C6H12Br2N4NiO2 (P21/c): theory against experiment

Volume: lab: 11.40 Å³/atom (223 K, diffraction) | calculated: r2SCAN+rVV10 10.91 Å³/atom